[DFT-r2SCAN] ScVGe (I4/mmm): calculated energy band gap = 0.00 eV
[DFT-r2SCAN] Nb6AlSn(201) slab (Pm-3): γ_surf = 2.06 J/m2
[DFT-r2SCAN] Al2GeS (I-42d): density ρ = 3.01 g cm⁻³, signed distance to the hull of all other phases (positive above) = 41 meV atom⁻¹, cohesive energy E_c = 4.01 eV/atom
[the study of a defect (r²SCAN, against HSE06's band edges)] In2SnO5 (Pnma), cobalt interstitial defect: defect formation energy for a midgap Fermi level, minimized over the allowed atomic chemical potentials = -1.59 eV, interstitial E_f at E_F = E_g/2 (elemental chemical potential) = -1.59 eV
[DFT-HSE06] ordered InSb0.125As0.875 (F-43m): calculated energy band gap = 0.23 eV
[DFT-r2SCAN] TbNb6Sn6 (P6/mmm): density ρ = 8.53 g cm⁻³, signed distance to the hull of all other phases (positive above) = -21 meV atom⁻¹, N(E_F) = 0.17 per eV per atom
[r²SCAN+rVV10] HfZr2Si2 (P4/mbm): E_form = -0.93 eV/atom
[DFT-r2SCAN] LuZnGaO4 (R3m): V/N = 11.9 Å^3/atom
[DFT-r2SCAN] LaAu4Zn6(11-21) slab (P-6m2): E_vac − E_F = 4.11 eV
[DFT-HSE06] polar orthorhombic ZrO2: calculated smallest valence-to-conduction band separation at the same k-point = 5.70 eV, calculated electronic band gap E_g with SOC included = 5.52 eV, density ρ = 6.04 g cm⁻³, signed distance to the hull of all other phases (positive above) = 22 meV atom⁻¹ [measured: ZrO2 (monoclinic, P21/c): smallest direct gap = 5.3 eV (electron energy loss spectroscopy); ZrO2 (phase not stated): band gap = 5.6 eV, density = 5.827 g/cm³]
[DFT-r2SCAN] Mg3Pd3Zn2 (R3m): shear modulus μ = 27 GPa, elastic modulus = 75 GPa
[DFT-r2SCAN] HoPd5Si (P4/mmm): V/N = 16.2 Å^3/atom
[DFT-r2SCAN] ordered TiGe1.5Si0.5(112) slab (Pmma): E_vac − E_F = 4.41 eV
[DFT-r2SCAN] BaB6(211) slab (Pm-3m): γ_surf = 2.22 J/m2
[r²SCAN+rVV10] Ca2AlO3Cl (P4/nmm): density ρ = 3.36 g cm⁻³, signed distance to the hull of all other phases (positive above) = -10 meV atom⁻¹, cohesive energy E_c = 5.83 eV/atom
[DFT-r2SCAN] andalusite (Al2SiO5): net spin moment = 0.00 μ_B/atom